Computed values

Compound	Symmetry	System	Functional	Volume [Å³ per atom]	experiment
TaMo	Pm-3m	-	DFT-r2SCAN	17	-
WS2	P21/c, #14	uniaxially strained by -1% along [001]	PET-OMAD-S (machine-learned potential)	17	unstrained WS2 (R3m): volume = 17.74 Å³/atom (diffraction)
SnO2	C2/c, #15	-	DFT (LDA)	16	SnO2 (P42/mnm): volume = 11.92 Å³/atom (diffraction)
Al3PAs2	Imm2, #44	uniaxially strained by +1% along [010]	DFT (LDA)	22	-
ZrSe2	P21/c, #14	-	GFN1-xTB (tight binding)	23	-
YBiGa2O6	R3, #146	-	BLYP	13	-
MnFeCo3Ni3	P4mm, #99	uniaxially strained by +3% along [001]	CHGNet 0.3.0 (machine-learned potential)	11	-
Al2PSb	R3m, #160	-1.5% biaxial strain parallel to (10-10)	PET-OMAD-S (machine-learned potential)	24	-
Ta3Co3Ge2Si	P-6, #174	-	DFT-PBEsol	13	-
SnSiO4	Pc, #7	+4.5% biaxial strain parallel to (001)	PET-OMAD-S (machine-learned potential)	18	-
theta-TaN	P-6m2, #187	-	DFT-PBE	11	volume = 10.78 Å³/atom (diffraction)
Ag2S	Cmcm, #63	+2.4% biaxial strain parallel to (100)	DFT-PBEsol	20	unstrained Ag2S (P21/c): volume = 18.90 Å³/atom (diffraction)